Computed values

[PBE] Ga2BAs2Sb (space group Cm): V/N = 21.9 Å3/atom
[PBE+rVV10L] Li₂NbOsO₆ (space group No. 146), +2.4% biaxial (0001) strain at constant perpendicular cell length: DOS within ~0.2 eV of EF = 0.553 states/eV per atom
[PBE] MoSi2C3 (space group Imm2): lattice parameter along the a axis = 3.053 Å, unit-cell parameter b = 9.653 Å, c = 4.632 Å, ρ_calc = 4.577 g cm⁻³, average nearest-neighbor distance = 1.916 Å
[r2SCAN] beta-manganese pyrovanadate (space group No. 12), uniaxial [100] strain of +3%: directional harmonic mean hole mass ⟨1/mh*⟩⁻¹ = 1.149 m_0, maximum atom-resolved spin moment = 4.397 μB, uniaxial stress (+ tensile, − compressive) = 1.734 GPa [experimental value: unstrained Mn2V2O7 (alpha, triclinic, P-1): ordered moment = 5.19 μB (single crystal, for Mn, 4 K, single-crystal neutron diffraction refinement)]